{"formula": "SrHfI2", "sg": "P-3m1", "xc": "PET-MAD-S 1.6 (machine-learned potential)", "formation energy [eV/atom]": -0.53}
{"formula": "antimony selenobromide", "sg": "Pnma", "xc": "PBE+D3(BJ)", "volume [Å³/atom]": 28.2}
{"formula": "HfTi3O8", "sg": "Immm", "case": "+2% uniaxial strain along [010]", "xc": "MACE-MPA-0+D3(BJ) (machine-learned potential)", "volume [Å³/atom]": 11.2}
{"formula": "CsCl-type MgSc", "xc": "CHGNet 0.3.0 (machine-learned potential)", "shear modulus (Hill average) [GPa]": 7.21, "Young's modulus (Hill average) [GPa]": 20.11, "elastic constant C11 [GPa]": 36.93, "elastic constant C12 [GPa]": 29.35, "elastic constant C44 [GPa]": 11.07, "Poisson's ratio (Hill average)": 0.395}
{"formula": "Cd3Se2Te", "sg": "Cmc21", "case": "+2% biaxial (010) strain at constant perpendicular cell length", "xc": "SevenNet-l3i5+D3(BJ) (machine-learned potential)", "energy relative to the unstrained cell [meV/atom]": 7.206, "mean in-plane stress, positive in tension [GPa]": 1.806}
{"formula": "Hf2SnGeO8", "sg": "Cmm2", "xc": "WC", "formation energy [eV/atom]": -2.65}
{"formula": "W2Se3S", "sg": "Cm", "case": "+3% isotropic strain within the (100) plane", "xc": "HSE06@PBE", "calculated smallest direct gap [eV]": 1.845}
{"formula": "WMoS2Se2", "sg": "P3m1", "xc": "optB88-vdW", "remark": "doubtful: it includes the strain energy of another functional's geometry", "formation energy [eV/atom]": -0.79}
{"formula": "V2SeTe3", "sg": "P-3m1", "case": "in the unit cell of W2SeTe3", "xc": "DFT (LDA)", "density of states within about 0.4 eV of the Fermi level [states/eV per atom]": 0.774, "spin polarisation near the Fermi level [%]": -14.28, "largest spin moment on one atom [μB]": 0.655}
{"formula": "Al2Cu", "sg": "P-3m1", "experiment": "Al2Cu (I4/mcm): volume 14.96 Å³/atom (diffraction)", "xc": "CHGNet 0.3.0 (machine-learned potential)", "volume [Å³/atom]": 14.8}
{"formula": "rocksalt lithium iodide", "case": "-2% isotropic strain within the (001) plane", "xc": "MACE-MPA-0+D3(BJ) (machine-learned potential)", "energy relative to the unstrained cell [meV/atom]": 3.274, "mean in-plane stress, positive in tension [GPa]": -1.085}
{"formula": "SrCaZr2O6", "sg": "P4/mmm", "xc": "PBE0@PBE", "calculated smallest direct gap [eV]": 6.316}
{"formula": "orthorhombic tridymite (silica)", "sg": "C2221", "case": "+1.5% [100] uniaxial strain", "experiment": "unstrained SiO2 (C2221): volume 15.08 Å³/atom (diffraction)", "xc": "PBE+D3(BJ)", "volume [Å³/atom]": 14.9}
{"formula": "InGa3As4", "sg": "Amm2", "case": "+4.5% isotropic strain within the (001) plane", "xc": "DFT-PBEsol", "volume [Å³/atom]": 25.1}
{"formula": "MgMnO3", "sg": "Pm-3m", "xc": "DFT-PBEsol", "formation energy [eV/atom]": -1.79}
{"formula": "BiAlO3", "sg": "P63/mmc", "case": "in the unit cell of InAlO3", "xc": "PET-OMat-S (machine-learned potential)", "remark": "without LO-TO splitting", "highest zone-center phonon [cm-1]": 961}
{"formula": "BST50", "sg": "Amm2", "xc": "DFT-PBEsol", "lowest optical phonon at the zone centre (negative if imaginary) [cm⁻¹]": -47.09}
{"formula": "alpha-titanium", "xc": "DFT (LDA)", "remark": "doubtful", "mean Fermi velocity [10⁵ m/s]": 2.443}
{"formula": "Be2RuPt", "sg": "P4/mmm", "case": "under an applied pressure of 2 GPa", "xc": "DFT-PBEsol", "density of states within about 0.2 eV of the Fermi level [states/eV per atom]": 0.586}
{"formula": "NiAl2", "sg": "Fm-3m", "xc": "DFT (r2SCAN)", "density of states within about 0.2 eV of the Fermi level [states/eV per atom]": 0.413, "mean Fermi velocity [10⁵ m/s]": 9.315}
{"formula": "Mg3ZnO4", "sg": "Cmmm", "xc": "RPBE", "volume [Å³/atom]": 10.1}
{"formula": "HfZr2SiO8", "sg": "I-4", "xc": "DFT (LDA)", "remark": "doubtful", "electron effective mass [m_e]": 2.60}
{"formula": "CaCdHg6S8", "sg": "P-42m", "xc": "DFT-PBEsol", "hole mass (harmonic mean over directions) [m_e]": 0.161}
{"formula": "Ta2W2S5Se3", "sg": "Pm", "xc": "PBE+D3(BJ)", "volume [Å³/atom]": 19.0}